First-principles data

We ran r2SCAN meta-GGA on BaMnP2 (P21/m) and found that its ΔEf is -0.94 eV per atom. When Zr4NiPt (I422) is calculated with r2SCAN meta-GGA, the ΔEf is -0.57 eV per atom. We ran r2SCAN meta-GGA on Fe3GaAs (P-6m2) and found that its ΔEf is 0.05 eV per atom. When Mn2TeSe (R3m) is calculated with r2SCAN meta-GGA, the ΔEf is -0.74 eV per atom. We ran DFT (PBE) on Zr2Ni2Sn (P4/mbm) and found that its ΔEf is -0.58 eV per atom. When CsLa2CuSe6 (C2/c) is calculated with r2SCAN+rVV10, the ΔEf is -1.50 eV per atom. We ran r2SCAN meta-GGA on LiBaI2Br (Cmcm) and found that its ΔEf is -1.93 eV per atom. We ran r2SCAN+rVV10 on Bi3Te3BrCl2 (P63cm) and found that its ΔEf is -0.66 eV per atom. When Fe6PtGa (P4/mmm) is calculated with r2SCAN meta-GGA, the ΔEf is -0.12 eV per atom. When Ba2Mn2Bi2O (P63/mmc) is calculated with r2SCAN+rVV10, the ΔEf is -1.27 eV per atom. We ran r2SCAN meta-GGA on LuCoAl2 (Cmcm) and found that its ΔEf is -0.50 eV per atom. We ran r2SCAN meta-GGA on alpha-Sr2CrO4 and found that its ΔEf is -2.81 eV per atom. We ran DFT (PBE) on YCo3Ni2 (P6/mmm) and found that its ΔEf is -0.19 eV per atom. We ran r2SCAN meta-GGA on LiYSiO4 (P21/c) and found that its ΔEf is -3.14 eV per atom. We ran r2SCAN meta-GGA on L12 vanadium trialuminide and found that its ΔEf is -0.20 eV per atom. Measurements on VAl3 (I4/mmm) find a formation enthalpy of -108.8 kJ/mol (298 K, calorimetry). When YbIrSb (Pnma) is calculated with r2SCAN meta-GGA, the ΔEf is -0.87 eV per atom.